Calculated properties

| formula | space group | case | lab value | functional | remark | result |
|---|---|---|---|---|---|---|
| ordered Si0.5Sn0.5 | Fmmm | ε_biax = -0.8% in the (010) plane | - | r2SCAN | - | elastic strain energy 1.390 meV atom⁻¹; direction-averaged in-plane stress σ_ip (positive for tension) -0.977 GPa |
| LiLaPtSn | F-43m | - | - | PBEsol | doubtful | conduction-band effective mass 0.53 m_e |
| CdZn5Se6 | P-4m2 | - | CdZn5Se6 (alloy, F-43m): band gap 2.43 eV (295 K, free-exciton photoluminescence) | r2SCAN | - | computed min. direct gap 1.628 eV |
| TiSn3Se8 | P2/m | uniaxial strain ∥ [100]: +3.6% | - | rVV10 | - | lowest optical phonon frequency at Γ (imaginary shown as negative) -64.88 cm⁻¹ |
| TeAsCl | P63mc | uniaxial strain ∥ [1-100]: +1.2% | - | HSE06+D3 | without LO-TO splitting | highest Γ-point phonon frequency 266 cm⁻¹ |
| BaHBrCl | Pm | ε_biax = -0.5% in the (001) plane | - | PBEsol | without LO-TO splitting | highest Γ-point phonon frequency 4113 cm⁻¹ |
| HfGeAs | P4/nmm | - | - | HISS+SOC | - | D(E) averaged from about 0.2 eV below to about 0.2 eV above E_F 0.268 states/eV per atom |
| In3NbS4 | I-43m | - | - | PBEsol | - | lowest optical phonon frequency at Γ (imaginary shown as negative) 22.30 cm⁻¹; mean clamped-ion dielectric constant 10.17; mean long-wavelength refractive index 3.189; optical anisotropy Δn (n_e − n_o) 0.000 |
| HfCoZn | Cmcm | - | - | rev-vdW-DF2 | - | volume per atom 15 Å^3/atom |
| TaW3 | P4/mmm | - | - | AM05+SOC | - | D(E) averaged from about 0.2 eV below to about 0.2 eV above E_F 0.357 states/eV per atom; average Fermi velocity 7.701 10⁵ m/s |
| Sr3CaPt6Cu2 | R3m | - | - | PBEsol | - | volume per atom 19 Å^3/atom |
| Mg3SnTe4 | I-42m | - | - | HSE06 | doubtful | conduction-band effective mass 0.52 m_e |
| palladium diantimonide | Pnnm | uniaxial strain ∥ [010]: -1.2% | unstrained PdSb2 (Pa-3): volume 22.45 Å³/atom (diffraction) | SCAN | - | volume per atom 23 Å^3/atom |
| Cu3Au-type HfIr3 | - | - | - | PET-OMat-S (machine-learned potential) | - | lowest optical phonon frequency at Γ (imaginary shown as negative) 123.5 cm⁻¹ |
| TlInS | Cmcm | ε_biax = -1.6% in the (001) plane | - | HSE06 | - | computed VBM–CBM gap 0.0 eV |
| PtIn2 | Fm-3m | - | volume 21.37 Å³/atom (diffraction) | r²SCAN+SOC | - | volume per atom 22 Å^3/atom |